Simulation summary

Compound, Space group, Case, Method, Remark, Result, lab value
NiCu₂ZnSb₂, I2₁2₁2₁, -, r2SCAN+rVV10, -, total magnetic moment per atom 0.00 μB/atom, -
ordered BeTe₀.₅Se₀.₅(110), Pca2₁, -, r2SCAN+rVV10, -, surface energy σ 0.63 J/m^2, -
Ga₃P₆N₁₃(213̄1), R3m, -, DFT-r2SCAN, may be polar, surface energy σ 2.04 J/m^2, -
Ce₂Lu₂O₇, Fd3̄m, -, DFT-HSE06, -, calculated electronic band gap 2.86 eV, -
In5Ta8N10, P4/n, -, DFT-r2SCAN, -, atomic volume 14.8 Å^3/atom, -
RuPt₄, R3̄m, C interstitial (Cᵢ), DFT-r2SCAN, -, interstitial carbon binding energy -0.36 eV; ΔV_rel(C_i) 6.8 Å3; C-induced change in net cell magnetic moment (one atom added) 0.00 μB, -
LiBa₄B₃N₆, Im3̄m, -, r2SCAN+rVV10, -, total magnetic moment per atom 0.00 μB/atom, -
L12 TiCo₃(111), -, slab: large, RPBE, -, ΔE_N (RPBE) -1.16 eV, -
YInO3, Pnma, no spin, r2SCANh, -, calculated direct band gap 4.27 eV; volumetric mass density 6.52 g/cm^3, -
BaCuScS3, Cmcm, (130) surface, DFT-r2SCAN, -, surface energy σ 0.46 J/m^2, -
Sc₄Ge₃Se, Cmcm, -, DFT-r2SCAN, -, atomic volume 19.4 Å^3/atom, -
CsSc₃Te₄, R3̄m, -, DFT-r2SCAN, -, bulk modulus K 44 GPa, -
Bi₃AsO₆, P1̄, -, DFT-r2SCAN, -, bulk modulus K 48 GPa, -
Zn₁₀Ti₁₉O₄₈, P1, -, DFT-HSE06, -, atomic volume 11.4 Å^3/atom, -
copper germanate, P2/m, -, r2SCAN+U+rVV10, -, volumetric mass density 4.86 g/cm^3; energy relative to competing phases 77 meV atom⁻¹, CuGeO3 (Pmma): density 5.11 g/cm³
Mg₃Ni₂(101), P4₂/mnm, -, RPBE, -, ΔE_H (RPBE) -0.51 eV, -
Ti₂NbTc₂, R3̄m, -, DFT-r2SCAN, -, atomic volume 15.6 Å^3/atom, -
SbAsOSeS, P21/c, -, r2SCAN+D4, -, bulk modulus K 21 GPa, -
Y₂Pd₆B(001), P4/mmm, -, DFT-r2SCAN, -, surface energy σ 1.47 J/m^2, -
barium tetragermanate, P321, -, DFT-r2SCAN, -, hole self-trapping energy 0.94 eV; hole polaron level depth (ε_pol − E_VBM) 2.34 eV, -
barium orthoplumbate, Cmce, -, DFT-HSE06, -, calculated direct band gap 2.64 eV; calculated band-gap energy (incl. SOC) 2.58 eV; volumetric mass density 7.35 g/cm^3; energy relative to competing phases -27 meV atom⁻¹, "Ba2PbO4 (tetragonal, I4/mmm): band gap 1.7 eV (powder), density 7.34 g/cm³"
ZnBeSc(PO₄)F₄, I4̄m2, -, DFT-HSE06, -, calculated electronic band gap 6.52 eV, -
Cs₃Li₂AlAs₂Te, Cmme, -, G0W0 from r2SCAN, -, calculated electronic energy gap Eg in the G0W0 approximation 2.79 eV, -
MoTe₁₅O₄₈(011̄2), R3̄, -, DFT-r2SCAN, -, surface energy σ 1.41 J/m^2, -